Task: estimate the PBE result for ordered SrHf0.5Ti0.5O3 [Pmm2] (remark: doubtful).
Answer: directional harmonic mean hole mass ⟨1/mh*⟩⁻¹ 1.433 m₀

Task: estimate the PBEsol result for SiSn [Fmmm].
Answer: theoretical band gap 0.0 eV

Task: estimate the r²SCAN result for CsLaNb2O7 [P4/mmm] (uniaxial [100] strain of -2%).
Answer: me* 0.55 m₀

Task: estimate the r2SCAN+rVV10 result for Ge2In2O5 [P-3m1].
Answer: directional harmonic mean hole mass ⟨1/mh*⟩⁻¹ 1.316 m₀

Task: estimate the LAK result for a sheet of Sn2SSe (remark: doubtful).
Answer: me* 0.16 m₀

Q: What does PBEsol give for ordered Zr0.5Hf0.5O2 [I-4m2] (remark: doubtful)?
A: The directional harmonic mean hole mass ⟨1/mh*⟩⁻¹ is 1.124 m₀.

Experiment gives NbN (Fm-3m) a shear modulus of 165 GPa (Voigt average of elastic constants measured by neutron scattering), a Young's modulus of 400 GPa (sound velocity) and a Poisson's ratio of 0.26 (sound velocity). Experiment gives NbN (hexagonal epsilon-NbN, P63/mmc) a longitudinal speed of sound of 8.77 km/s (ceramic, 300 K, ultrasonic interferometry).
Task: estimate the PBEsol result for cubic NbN.
Answer: average Fermi velocity 9.002 10⁵ m/s, G_VRH 136.8 GPa, Hill-averaged Young's modulus 361.2 GPa, ΔE (vs. P63/mmc phase) 151.2 meV per atom, ν_VRH 0.321 and speed of sound (longitudinal, polycrystalline) 7.825 km s⁻¹

Task: estimate the PBE result for Na2InScO4 [P-3m1].
Answer: me* 0.32 m₀